Calculated properties

RPBE run on MnMgSi (P4/nmm, #129), (001) surface plane finished: energy of hydrogen adsorption with the revised Perdew–Burke–Ernzerhof (RPBE) functional = 0.01 eV, ΔE_CH3* (RPBE) = 0.85 eV, ΔE_H* − ΔE_CH3* from RPBE = -0.84 eV
DFT-PBE run on NbYN2 (P6_3/mmc, #194) finished: mass density = 7.11 g/cc, energy of cohesion = 6.87 eV atom⁻¹, Fermi-level density of states = 0.01 per eV per atom
hybrid DFT (HSE06) run on B1 strontium sulfide finished: theoretical minimum direct band gap = 3.99 eV; vs lab value: smallest direct gap 4.83 eV (NaCl structure, 2 K, at X)
DFT-PBE run on lanthanum (La) (P6/mmm, #191), (21-30) surface plane finished: γ_surf = 0.8 J m-2
DFT (r2SCAN) run on Y3ThP4 (Pm-3m) finished: enthalpy of formation = -1.8 eV atom⁻¹
hybrid DFT (HSE06) run on LiLaTe2 (R-3m) finished: theoretical energy band gap = 1.6 eV
r2SCAN+rVV10 run on LuRh (Pm-3m), (110) surface finished: E_vac − E_F = 3.9 eV
optB86b-vdW run on BiSbBr4Cl2 (C2, #5) finished: enthalpy of formation = -0.8 eV atom⁻¹
hybrid DFT (HSE06) run on AgCs2SbF6 (R3m, #160) finished: theoretical minimum direct band gap = 4.59 eV
DFT (r2SCAN) run on Ir3PaB2 (P4/mmm, #123) finished: mass density = 15.17 g/cc, energy above the lowest-energy combination of other phases = 406 meV per atom, energy of cohesion = 6.96 eV atom⁻¹, Fermi-level density of states = 0.55 per eV per atom
Quantum ESPRESSO (PBE, equivalent core) run on dimerized surface of H2N–Si–Si–H units strained by −1% finished: N 1s core-level shift = 0.07 eV, Si 2p binding energy shift of the left atom = 0.73 eV, ΔE_B(Si 2p) of the right atom = 0.29 eV
r2SCAN+rVV10 run on LiAsF6 (P42/m), (101) surface finished: γ_surf = 0.2 J m-2
r2SCAN+rVV10 run on TiSrTeO6 (P312, #149) finished: CBM effective mass = 0.93 m_0
r2SCAN+rVV10 run on Cd2Ge5Se12 (I-4, #82) finished: atomic volume = 27 Å^3/atom
DFT-PBE run on RuY2 (I4/mcm, #140) finished: mass density = 6.29 g/cc, energy of cohesion = 5.35 eV atom⁻¹, Fermi-level density of states = 0.72 per eV per atom
DFT (r2SCAN) run on NaNdTi2O6 (Pmn21), (210) surface finished: γ_surf = 1.2 J m-2
DFT (r2SCAN) run on Ga5CoGd (P4/mmm, #123) finished: atomic volume = 17 Å^3/atom
hybrid DFT (HSE06) run on fourfold vacancy beside Mg in polar HfO2 at Δμ(O) = −3 eV (remark: Fermi level 2 eV below the conduction edge) finished: energy cost of forming the defect = 2.57 eV
DFT (r2SCAN) run on InRhLu (Pnma, #62) finished: enthalpy of formation = -0.8 eV atom⁻¹
DFT (r2SCAN) run on Al6Th2Tb (P6/mmm, #191) finished: enthalpy of formation = -0.5 eV atom⁻¹
DFT-PBE run on PtCa2 (Pnnm, #58), (110) surface plane finished: E_vac − E_F = 2.7 eV
DFT (r2SCAN) run on Be68AuAg (P-6, #174) finished: atomic volume = 8 Å^3/atom
hybrid DFT (HSE06) run on AlInS3 (Pnma, #62) finished: theoretical energy band gap = 2.9 eV
BEEF-vdW run on Pd6As2P (I4/mmm) finished: theoretical energy band gap = 0.0 eV
hybrid DFT (HSE06) run on alpha-PtO2 (P-3m1) finished: theoretical energy band gap = 2.9 eV; vs lab value: PtO2 (P-3m1): band gap 1.3 eV (film, optical)
VASP (PBEsol with hybrid band edges) run on 4H-SiC crystal grown at 2200 °C (anion share 1) with Al incorporated at 10^17 cm⁻³ finished: log₁₀ of the free-hole density n_h in cm⁻³ = 15.14, base-10 logarithm of the compensating charge per cubic centimeter = 15.02, supersaturation in energy terms = -2.25 eV
r2SCAN+rVV10 run on Sc2CuKTe4 (P2/m, #10) finished: mass density = 5.13 g/cc, energy of cohesion = 4.13 eV atom⁻¹
DFT (r2SCAN) run on NaCuZnS2 (P3m1) finished: mass density = 3.96 g/cc, energy above the lowest-energy combination of other phases = 25 meV per atom, energy of cohesion = 3.33 eV atom⁻¹
DFT (r2SCAN) run on WB2P4 (P6_3mc, #186) finished: magnetization M = 0.0 μB/atom
DFT (r2SCAN) run on NiSbAs (Pbca) finished: atomic volume = 18 Å^3/atom
DFT (r2SCAN) run on B4CO4 (I-4) finished: magnetization M = 0.0 μB/atom
r2SCAN+rVV10 run on Al4Ga2AuCs (P4/mmm, #123) finished: magnetization M = 0.0 μB/atom